* Si2GeO6 (#5): HSE theoretical largest energy gap near the Fermi level 6.467 eV, theoretical electronic gap between occupied and empty levels 6.467 eV
* Cs2Mg2Br3I3 (P-6m2), neutral Cs vacancy (site 1 of 2), 30-atom cell: PBE0 theoretical largest energy gap near the Fermi level 4.520 eV, theoretical electronic gap between occupied and empty levels 0.809 eV, total spin moment per cell 1 Bohr magnetons, highest spin magnetic moment among all atomic sites 0.074 Bohr magnetons
* ordered Si2.5Ge0.5N4 (#6): PBE0@PBE theoretical largest energy gap near the Fermi level 6.193 eV, theoretical electronic gap between occupied and empty levels 6.193 eV
* Ba3SrMo4O16 (#1), neutral V_O center (site 7 of 16), supercell of 24 atoms: HSE06@PBE theoretical largest energy gap near the Fermi level 3.183 eV, theoretical electronic gap between occupied and empty levels 2.554 eV
* HfSnS4 (P-3m1): GGA-PBEsol theoretical largest energy gap near the Fermi level 0.909 eV, theoretical electronic gap between occupied and empty levels 0.909 eV
* CdS (#119), +2% biaxial strain in the (001) plane: WC theoretical largest energy gap near the Fermi level 0.764 eV, theoretical electronic gap between occupied and empty levels 0.764 eV [observed: unstrained CdS (wurtzite, P63mc): band gap = 2.41 eV (direct)]
* WMoS4 (P-6m2), In substituting for Mo, under -3% of biaxial strain in the (0001) plane, 1 in 4: DFT-LDA theoretical largest energy gap near the Fermi level 0.535 eV, theoretical electronic gap between occupied and empty levels 0.000 eV [observed: undoped WMoS4 (alloy, P63/mmc): band gap = 1.4 eV (photoluminescence at ambient conditions)]
* MoSSe (#156): DFT-LDA theoretical largest energy gap near the Fermi level 0.574 eV, theoretical electronic gap between occupied and empty levels 0.574 eV [observed: MoSSe (P3m1): optical gap = 1.68 eV (film, 1 layer, photoluminescence)]
* Li2SbNbO6 (#146): HSE06@PBE theoretical largest energy gap near the Fermi level 4.675 eV, theoretical electronic gap between occupied and empty levels 4.675 eV
* HfGe2SiO8 (#3): RPBE theoretical largest energy gap near the Fermi level 2.717 eV, theoretical electronic gap between occupied and empty levels 2.717 eV
* Na4SeSO8 (F222), F substituting for O (4-fold site), 1 in 16: GGA-PBEsol theoretical largest energy gap near the Fermi level 2.866 eV, theoretical electronic gap between occupied and empty levels 0.619 eV
* Ga2AlN3 (#156): HSEsol theoretical largest energy gap near the Fermi level 3.912 eV, theoretical electronic gap between occupied and empty levels 3.912 eV [observed: Ga2AlN3 (alloy, P63mc): band gap = 4.09 eV (film, photoluminescence peak)]
* GaGeTe, sheet: HSE theoretical largest energy gap near the Fermi level 1.389 eV, theoretical electronic gap between occupied and empty levels 1.389 eV
* BiSbSe3, neutral V_Se center (next to 3 Bi and 3 Sb) in a sheet, supercell of 35 atoms: PBE0@PBE theoretical largest energy gap near the Fermi level 1.770 eV, theoretical electronic gap between occupied and empty levels 1.770 eV
* GaN (#36), Al_Ga center, 1-in-16 doping, with +1.2% equibiaxial strain parallel to (11-20): HSE06@PBE theoretical largest energy gap near the Fermi level 3.286 eV, theoretical electronic gap between occupied and empty levels 3.286 eV [observed: undoped GaN (wurtzite, P63mc): band gap = 3.4 eV (optical)]
* cinnabar-type CdTe, Mn_Cd center, Mn doping level: 8.33%: PBE0 theoretical largest energy gap near the Fermi level 1.624 eV, theoretical electronic gap between occupied and empty levels 1.624 eV, total spin moment per cell 5 Bohr magnetons, highest spin magnetic moment among all atomic sites 4.462 Bohr magnetons [observed: undoped CdTe (zincblende, F-43m): band gap = 1.49 eV (298 K, direct)]
* zinc-blende GaP: PBE0@PBE theoretical largest energy gap near the Fermi level 2.858 eV, theoretical electronic gap between occupied and empty levels 2.858 eV [observed: band gap = 2.26 eV (zinc blende, indirect)]
* Na2PbO2 (P212121): PBEsol0 theoretical largest energy gap near the Fermi level 3.805 eV, theoretical electronic gap between occupied and empty levels 3.805 eV
* KLiSe (#129), Zn_Li center, substituted fraction x = 1/16: DFT-LDA theoretical largest energy gap near the Fermi level 2.185 eV, theoretical electronic gap between occupied and empty levels 0.000 eV
* Bi2Sb4Te9 (#2): HSEsol theoretical largest energy gap near the Fermi level 0.298 eV, theoretical electronic gap between occupied and empty levels 0.298 eV
* InAl3Sb2As2 (C2), Si substituting for Sb, 1 in 8: GGA-PBE theoretical largest energy gap near the Fermi level 1.128 eV, theoretical electronic gap between occupied and empty levels 0.000 eV
* wurtzite BP (#186), Ga_B center, substituted fraction x = 1/18: HSE06@PBE theoretical largest energy gap near the Fermi level 1.731 eV, theoretical electronic gap between occupied and empty levels 1.731 eV [observed: undoped BP (F-43m): band gap = 2.1 eV]
* In3GaP4 (Cm), neutral In vacancy (site 1 of 3), 32-atom cell: r²SCAN (remark: doubtful: the moment doesn't fit the electron count, so bands are partly filled on this k-mesh) theoretical largest energy gap near the Fermi level 0.260 eV, theoretical electronic gap between occupied and empty levels 0.000 eV [observed: In0.75Ga0.25P (P63mc): band gap = 1.6 eV (nanostructure, 10 K, photoluminescence assigned to band-to-band emission)]
* In3GaTeSe3 (#156): PBEsol+D3 theoretical largest energy gap near the Fermi level 0.241 eV, theoretical electronic gap between occupied and empty levels 0.241 eV